First-principles data

Formula  Symmetry  Case  Method  Remark  Result  measured
RuIrO₄  Cmmm  -  HSE06  -  electronic DOS in a window of about ±0.4 eV centered on the Fermi energy 0.286 states/eV per atom  -
MgZn3Te4  P-43m  +3% biaxial strain in the (110) plane, other dimensions held  TASK  -  calculated minimum direct energy gap 2.374 eV  unstrained MgZn3Te4 (alloy, F-43m): band gap 2.4 eV (UV-vis-NIR transmittance)
ScIn2YN4  C2/m  -  PET-OMat-S (machine-learned potential)  without LO-TO splitting  highest Γ-point phonon frequency 554 cm⁻¹  -
chalcopyrite AGSe  I-42d  -  LDA  doubtful: the gap is so narrow that the bands may be crossed or inverted  calculated electronic band gap 0.11 eV  band gap 1.83 eV (polycrystal, 10 K, photoluminescence)
MoTa₂NbC₄  P4/mmm  -  r²SCAN  -  electronic DOS in a window of about ±0.2 eV centered on the Fermi energy 0.369 states/eV per atom  -
Ce₂O₂Se (cerium oxyselenide)  P-3m1  lattice fixed to that of Ce₂O₂S  LDA+U  -  calculated electronic band gap 1.12 eV  -
L10 titanium aluminide  -  -  mBEEF  -  electronic DOS in a window of about ±0.2 eV centered on the Fermi energy 0.748 states/eV per atom; average vF 4.222 10⁵ m/s  -
SrRuTeO₆  P312  external pressure of 5 GPa  HSE06  -  lowest ω_opt(Γ) (< 0 if imaginary) 139.7 cm⁻¹  -
Ti₆ZnAl  Pm-3  -  HSE06  -  E_form -0.12 eV atom⁻¹  -
CaCu4Sb2  R-3m  -  HSE06  -  average volume per atom 18.8 Å3/atom  -
ordered LiSr₀.₅Ca₀.₅Bi  P-3m1  lattice fixed to that of Li₂SrCaSb₂  GW (G0W0 from PBEsol)  -  calculated electronic band gap 1.01 eV  -
V₆PtNi  Pm-3  -  PBEsol  -  electronic DOS in a window of about ±0.2 eV centered on the Fermi energy 1.378 states/eV per atom; GH 106.7 GPa; E_Hill 276.9 GPa; elastic modulus C11 418.1 GPa; elastic modulus C12 133.4 GPa; elastic modulus C44 87.83 GPa  -
IrCuAl₆  P4/mmm  -  PET-MAD-S 1.6 (machine-learned potential)  -  lowest ω_opt(Γ) (< 0 if imaginary) 81.88 cm⁻¹  -
Pb₃SnS₄  R-3m  -  LDA  -  E_form -0.69 eV atom⁻¹  -
B2 PdCu  -  -  HISS  without LO-TO splitting  highest Γ-point phonon frequency 210 cm⁻¹  -
Zr₂GaC  R-3m  -  RPA@r2SCAN  -  E_form -0.82 eV atom⁻¹  -
ordered AlAs₀.₆₂₅Sb₀.₃₇₅  R3m  -  PBEsol  -  elastic modulus C13 34.05 GPa; elastic modulus C33 125.6 GPa; elastic modulus C44 30.06 GPa; polycrystalline Poisson's ratio ν (Hill average) 0.270; calculated Vickers hardness (empirical relation) 5.202 GPa; longitudinal sound velocity vl (polycrystalline) 5.262 km/s  -
Pb₃Hg₅S₆Se₂  P3m1  lattice fixed to that of Cd₃Hg₅S₆Se₂  HISS  -  calculated minimum direct energy gap 0.917 eV  -
zircon-type scandium vanadate  I4₁/amd  external pressure of 6 GPa  LDA  -  lowest ω_opt(Γ) (< 0 if imaginary) 46.28 cm⁻¹; mean electronic dielectric constant ε∞ 5.184; static refractive index n(0) averaged over directions 2.277; birefringence (ne − no) 0.201  -
VZrCN  P4/nmm  lattice fixed to that of VTiCN  PBEsol  -  phonon-limited electrical resistivity ρc at 300 K 69.16 μΩ·cm; EPC constant λ 1.544; 300 K electron mean free path 1.940 nm  -
WRuCo2  P4/mmm  -  BEEF-vdW  -  elastic modulus C13 186.0 GPa; elastic modulus C33 423.0 GPa; elastic modulus C44 200.8 GPa; polycrystalline Poisson's ratio ν (Hill average) 0.263; longitudinal sound velocity vl (polycrystalline) 6.052 km/s; aggregate shear-wave velocity VS 3.431 km/s  -
AuInSn2  P4mm  -  r²SCAN  -  electronic DOS in a window of about ±0.2 eV centered on the Fermi energy 0.434 states/eV per atom; average vF 9.498 10⁵ m/s; direction-averaged Drude plasma frequency 8.830 eV; ωp (basal plane) 9.201 eV; Drude plasma frequency for light polarized along c 8.037 eV; orientation-averaged ρλ product 8.476 10⁻¹⁶ Ω m²  -
wolframite-type magnesium molybdate  P2/c  -  PBEsol  -  bulk elastic modulus 137 GPa  -
LiSr₄B₃N₆  Im-3m  lattice fixed to that of LiCa₄B₃N₆  SOGGA11-X  -  calculated electronic band gap 5.57 eV  -
MgSeO4  I-4  +0.75% biaxial strain in the (001) plane  PBE0+SOC  -  calculated minimum direct energy gap 7.062 eV  -
Sc₂S₂O₆ClF  Pm  lattice fixed to that of Sc₂Se₂O₆ClF  LDA  -  calculated minimum direct energy gap 3.534 eV  -
TaNb3B4  Cm  -  PBEsol  -  Debye temperature derived from elastic moduli 708.0 K  -
GaCl₂I  P-1  external pressure of 2 GPa  HSE06+D3  -  average volume per atom 28.8 Å3/atom  -
Pd₇Zn  I4/mmm  -  PBEsol  -  bulk elastic modulus 196 GPa  -
Cs₂AuCuSe₂  C2/m  -  r2SCAN+D3(BJ)-ATM  -  CBM effective mass 0.37 m_e  -
RuCo2Ni2  R-3m  -0.8% biaxial strain in the (0001) plane  HISS  -  electronic DOS in a window of about ±0.2 eV centered on the Fermi energy 0.422 states/eV per atom; spin polarization near EF -41.49 %; max. atomic spin moment ms 1.846 μB  -
ordered W₀.₅Mo₀.₅Te₁.₇₅Se₀.₂₅  Pm  -  rev-vdW-DF2  -  CBM effective mass 0.96 m_e  -